Simulation summary

crystal & space group & case & observed & method & result \\
\hline
keatite (silicon(IV) oxide) & - & [001] axis strained uniaxially by -0.75% & unstrained SiO2 (P42/mnm): optical gap = 8.75 eV (single crystal, 290 K, optical absorption threshold) & r2SCAN & calculated direct gap E$_{g}$,dir 6.283 eV \\
C13H10N4Te5 & C2 & +1.5% biaxial strain in the (010) plane & - & HSE06+D3 & calculated direct gap E$_{g}$,dir 2.087 eV \\
YBiO$_{4}$ & I4$_{1}$/amd, no. 141 & - & - & mBJ & calculated direct gap E$_{g}$,dir 2.311 eV \\
HfPt$_{2}$Se$_{3}$Te$_{3}$ & Cm, no. 8 & - & - & HSE06 & calculated direct gap E$_{g}$,dir 0.839 eV \\
LiAgC$_{2}$ & P-6m2, no. 187 & +3% (0001) biaxial strain, out-of-plane dimension fixed & - & HSE12 & calculated direct gap E$_{g}$,dir 3.847 eV; orientationally averaged effective hole mass (harmonic average) 1.305 m₀ \\
alpha-krypton(II) fluoride & I4/mmm, no. 139 & - & - & DD-RSH-CAM & calculated direct gap E$_{g}$,dir 9.143 eV \\
LiAlSiGeO$_{6}$ & P2, no. 3 & - & - & PBE0 & calculated direct gap E$_{g}$,dir 7.199 eV \\
HfTi$_{2}$SiO$_{8}$ & Pmmn, no. 59 & same cell size and shape as HfSn$_{2}$SiO$_{8}$ & - & TPSS & calculated direct gap E$_{g}$,dir 1.612 eV \\
ZrSi$_{3}$C$_{4}$ & Amm2, no. 38 & - & - & HSE06 & calculated direct gap E$_{g}$,dir 2.479 eV \\
Ga$_{3}$AlN$_{3}$P & R3m, no. 160 & -0.5% isotropic strain within the (0001) plane & - & rMGGAC & calculated direct gap E$_{g}$,dir 0.583 eV \\
ilmenite zinc tin trioxide & - & [11-20]–[0001] shear strain: +2.25% & unstrained ZnSnO3 (R-3): band gap = 3.7 eV (powder, optical absorption) & B3LYP & calculated direct gap E$_{g}$,dir 3.664 eV; median optical transition energy E$_{med}$ 10.91 eV \\
C8H7NTe2 & P21 & - & - & HSE06+D3 & calculated direct gap E$_{g}$,dir 1.309 eV \\